1T-SnSe₂ in P3̄m1, trigonal (+3% uniaxial strain along [1-100], other dimensions held) was studied in GW (G0W0 from PBE), where its calculated electronic band gap equals 0.62 eV. In experiments on unstrained SnSe2 (CdI2 type, P-3m1), the band gap is 1.03 eV (single crystal, 77 K, indirect, forbidden transitions, phonon energy ignored, optical absorption edge).
Within PBE0, YHF2 in P4/mmm is found to have a calculated electronic band gap of 6.32 eV.
In2GaN2As in P3m1 was studied in DFT (PBE), where its calculated electronic band gap equals 0.00 eV.
Within HSE06@PBE, KSrZrNbO₆ in P4/nmm, tetragonal (+0.75% biaxial strain in the (001) plane) is found to have a calculated electronic band gap of 2.98 eV.
A two-dimensional (2D) nanosheet of Pt₃SeS₅ (+0.75% biaxial strain in its plane) was studied in DFT (PBE), where its calculated electronic band gap equals 1.65 eV.
Within DFT (PBEsol), NiSi2 in Fm-3m (-1.5% biaxial strain in the (111) plane) is found to have a calculated electronic band gap of 0.00 eV.
2H-AlP was studied in DFT (PBE), where its calculated electronic band gap equals 1.93 eV. When AlP (zincblende, F-43m) is measured, the band gap is 2.4 eV (indirect).
Within HSE06@PBE, K2As2SnS6 in P-3 is found to have a calculated electronic band gap of 2.01 eV. In experiments on K2As2SnS6 (P-3), the optical gap is 1.89 eV (at an unstated temperature, by diffuse reflectance, on a powder).
Within DFT (PBE), Zr₂NbN₃ in P3̄m1, trigonal (+3.6% biaxial strain in the (11-20) plane) is found to have a calculated electronic band gap of 0.00 eV.
Within PBE+D3(BJ), GaAlAs₂ in F4̄3m, cubic is found to have a calculated electronic band gap of 0.84 eV.
Within PBE0, Ge₅Si₃ in P3m1, trigonal (remark: doubtful: the step to a band edge, which was taken from another method's bands, may not hold here) is found to have a calculated electronic band gap of 1.48 eV.
W₂Sn₂Se₃Te₅ in P3m1, trigonal was studied in BLYP, where its calculated electronic band gap equals 0.00 eV.
Within HSE06 hybrid DFT, GaAlAsSb in P3m1, trigonal is found to have a calculated electronic band gap of 1.10 eV.
Within r2SCAN meta-GGA, Co2RhNiP2 in P-62m (+1% uniaxial strain along [0001]) is found to have a calculated electronic band gap of 0.00 eV.
Within PBEsol+D3(BJ), a two-dimensional (2D) nanosheet of CuI (+1.5% uniaxial strain in its plane, at right angles to a shortest lattice vector) is found to have a calculated electronic band gap of 2.07 eV.
Within DFT (PBEsol), Li2AuAl3O6 in C2/m is found to have a calculated electronic band gap of 2.29 eV.
ScVGaAs in Pmn21 (at 16 GPa) was studied in DFT (PBEsol), where its calculated electronic band gap equals 0.00 eV.
Within PBE+D3(BJ), O3-NiO₂ (+1.2% biaxial strain in the (0001) plane) is found to have a calculated electronic band gap of 0.84 eV.
La₂TiBiO₆ in R3, rhombohedral was studied in HSE06 hybrid DFT, where its calculated electronic band gap equals 1.54 eV.
Within DFT (PBE), GeSi₃ in P3m1, trigonal (-2% biaxial strain in the (10-10) plane) (remark: doubtful: the gap is so narrow that the bands may be crossed or inverted) is found to have a calculated electronic band gap of 0.07 eV.
Within DFT (PBE), BaSrTi₂O₆ in Pmm2, orthorhombic is found to have a calculated electronic band gap of 1.81 eV. As measured, Ba0.5Sr0.5TiO3 (alloy, Pm-3m) has an optical gap of 3.96 eV (film).
Within DFT (PBEsol), ZrNb3Al2C2 in P3m1 (at 3 GPa) is found to have a calculated electronic band gap of 0.00 eV.
MgZn3O4 in Pmm2 (-1.6% uniaxial strain along [100]) was studied in HSE06 hybrid DFT, where its calculated electronic band gap equals 2.81 eV. Measurements on Mg0.25Zn0.75O (alloy, wurtzite, P63mc) find a band gap of 3.8 eV (film, 300 K, optical absorption).
Within DFT (PBE), NbTaV2O8 in Pm (+0.5% biaxial strain in the (001) plane) is found to have a calculated electronic band gap of 0.00 eV.
MgZnO₂ in P4/mmm, tetragonal (+1.5% biaxial strain in the (001) plane, other dimensions held) was studied in HSE06@PBE, where its calculated electronic band gap equals 3.25 eV. Measurements on Mg0.5Zn0.5O (alloy) find a band gap of 4.5 eV (film).
Within PW91, CdPb₂Te₃ in P3̄m1, trigonal (remark: doubtful: the gap is so narrow that the bands may be crossed or inverted) is found to have a calculated electronic band gap of 0.14 eV.
Within DFT (PBEsol), CdHgAsCl in R3m, rhombohedral (at 1 GPa) is found to have a calculated electronic band gap of 0.00 eV.
CaCdPt₅Zn₅ in P3m1, trigonal was studied in DFT (PBEsol), where its calculated electronic band gap equals 0.00 eV.
Within WC, LaRh3B in Pm-3m is found to have a calculated electronic band gap of 0.00 eV. Experiment gives LaRh3B (Pm-3m) a band gap of 0 eV (a metal, no gap).
Within SCAN, GdCo₂GeSi in I4mm, tetragonal is found to have a calculated electronic band gap of 0.00 eV.
CuSeO₄ in Cmcm, orthorhombic was studied in r2SCAN meta-GGA, where its calculated electronic band gap equals 0.00 eV.
Within GW (G0W0 from PBEsol), ZnCl₂ in R3̄m, rhombohedral (at 1.5 GPa) is found to have a calculated electronic band gap of 6.22 eV.